Q: What does RPBE give for an isolated sheet of SnGeSb₄Te₈ (remark: doubtful)?
A: The ionisation energy is 4.99 eV.

Q: What does DFT-HSE06 give for CdIn₂SnO₆ [#164]?
A: The theoretical energy band gap is 0.72 eV.

Task: estimate the MACE-MPA-0 (machine-learned potential) result for NbSb2 [C2/m] (-1.6% biaxial strain in the (010) plane).
Answer: volume per atom 22.4 Å³/atom
When unstrained NbSb2 (C2/m) is measured, the volume is 22.25 Å³/atom (130 K, diffraction).

Task: estimate the PBE+D3(BJ) result for TiPBr [#156] (-1.5% equibiaxial strain in (0001), other strain components zero).
Answer: strain energy E_s 4.556 meV atom⁻¹ and average in-plane stress (tensile positive) -2.181 GPa

Q: What does GLLB-SC give for TiO₂ [#137]?
A: The effective mass of electrons is 1.05 m0.
As measured, TiO2 (anatase, I41/amd) has an electron mass of 1 m_e (approximate).

Q: What does DFT-PBEsol give for MgGeN₂ [#156] (biaxially strained by +1% in the (0001) plane) (remark: doubtful)?
A: The shortest N–X distance (X in the first shell) is 1.761 Å.

Q: What does SevenNet-l3i5 (machine-learned potential) give for NbVN₂ [#25] (biaxially strained by +1.6% in the (001) plane) (remark: without LO-TO splitting)?
A: The maximum zone-center phonon frequency (no LO-TO splitting) is 617 cm⁻¹.

Q: What does PET-MAD-S 1.6 (machine-learned potential) give for a sheet of Sb2SeTe2 (+1.2% biaxial strain in its plane) (remark: without LO-TO splitting)?
A: The maximum zone-center phonon frequency (no LO-TO splitting) is 193 cm⁻¹.

Task: estimate the DFT-r2SCAN result for ordered Si₀.₅Ge₂.₅P₄ [#6].
Answer: shortest Ge–X distance (X in the first shell) 2.291 Å and largest Ge–ligand distance in the first coordination shell 2.366 Å

Task: estimate the DFT (LDA) result for K₂CdSe₂O₆ [#166].
Answer: volume per atom 15.4 Å³/atom
When K2CdSe2O6 (R-3m) is measured, the volume is 16.14 Å³/atom (298 K, diffraction).

Q: What does DFT-r2SCAN give for La₂LuCr₃O₉ [#185]?
A: The maximum site-projected spin moment is 2.960 μ_B.

Task: estimate the PBE+D2 result for Ti₄C₃N [#221].
Answer: volume per atom 9.9 Å³/atom

Task: estimate the DFT-PBEsol result for GeCN₂O [#4] (shear strain of +1.5% between the [100] and [010] directions).
Answer: average nearest-neighbour interatomic distance 1.511 Å, shortest N–X distance (X in the first shell) 1.443 Å and largest N–ligand distance in the first coordination shell 1.474 Å

Q: What does DFT-PBEsol give for HfTaTi₂O₈ [#47]?
A: The spin polarization around the Fermi energy is 24.49 % and the maximum site-projected spin moment is 0.343 μ_B.

Task: estimate the DFT (LDA) result for Cu₃Zn [#166].
Answer: volume per atom 11.4 Å³/atom

Task: estimate the MACE-MPA-0 (machine-learned potential) result for La₂YAlO₆ [#123].
Answer: volume per atom 13.6 Å³/atom

Q: What does DFT-PBEsol give for Ba2TiSnO6 [P4/mmm] (at 8 GPa)?
A: The ΔV/V is -4.282 %.

Task: estimate the HSEsol result for PbTiO₃ [#99].
Answer: theoretical minimum vertical band gap 3.448 eV

Task: estimate the rev-vdW-DF2 result for TiNbN₂ [#123] (under uniaxial strain of +0.5% in the [001] direction).
Answer: DOS near E_F (about ±0.2 eV) 0.452 states/eV per atom, average band velocity magnitude at E_F 8.080 10⁵ m/s, strain energy E_s 0.598 meV atom⁻¹ and longitudinal stress in uniaxial tension (+) or compression (−) 3.091 GPa

Task: estimate the HSE06@PBE result for MgZnSn₂O₆ [#146] (cell parameters taken from MgZnGe₂O₆).
Answer: theoretical energy band gap 4.98 eV

Q: What does optB88-vdW give for GaAlN2 [Cm] (remark: doubtful: it includes the strain energy of another functional's geometry)?
A: The ΔE_f is -1.14 eV/atom.

Q: What does DFT-PBEsol give for Ti₂Ta₂Ru₅Al [#38] (under uniaxial strain of +1% in the [001] direction) (remark: doubtful)?
A: The DOS near E_F (about ±0.2 eV) is 0.350 states/eV per atom.

Q: What does PBE+D3(BJ) give for AgO₄I [#121] (biaxially strained by +1% in the (001) plane) (remark: doubtful: the gap is so narrow that the bands may be crossed or inverted)?
A: The theoretical energy band gap is 0.13 eV.
As measured, unstrained AgO4I (I41/a) has a band gap of 1.69 eV (direct).

Q: What does PET-OMAD-S (machine-learned potential) give for MgAg₂Au [#225]?
A: The c11 is 94.08 GPa, the c12 is 106.0 GPa and the c44 is 61.28 GPa.

Task: estimate the GLLB-SC result for BiAlO₃ [#160] (+1.5% equibiaxial strain in (0001), other strain components zero).
Answer: effective mass of electrons 0.37 m0

Task: estimate the r2SCAN+D3(BJ) result for Hf₄ZrS₂Se₈ [#156].
Answer: effective mass of electrons 0.54 m0

Q: What does DFT (LDA) give for ordered Sn₀.₃Si₀.₇ [#160] (biaxially strained by +0.75% in the (0001) plane)?
A: The volume per atom is 23.5 Å³/atom.

Task: estimate the EAM (force field) result for Co₃Cu₄Pt [#156] (biaxially strained by +2.4% in the (0001) plane).
Answer: volume per atom 12.1 Å³/atom

Q: What does PET-OMAD-S (machine-learned potential) give for Ti₄InAlN₂ [#187] (biaxially strained by +2.4% in the (112̄0) plane)?
A: The strain energy E_s is 13.45 meV atom⁻¹ and the average in-plane stress (tensile positive) is 6.457 GPa.

Task: estimate the DFT-r2SCAN result for YIn₄N₅ [#12].
Answer: ΔE_f -0.35 eV/atom

Task: estimate the RPBE result for ordered Mg₀.₅Cd₀.₅S [#160] (+2% equibiaxial strain in (0001), other strain components zero).
Answer: harmonic mean of the directional hole effective masses 0.502 m0, strain energy E_s 6.984 meV atom⁻¹ and average in-plane stress (tensile positive) 2.115 GPa

Q: What does revPBE+D3(BJ) give for ordered CdSe₀.₈Te₀.₂ [#119]?
A: The harmonic mean of the directional hole effective masses is 0.174 m0, the VRH shear modulus G is 11.83 GPa, the VRH Young's modulus is 32.80 GPa, the c11 is 69.76 GPa and the c12 is 32.56 GPa.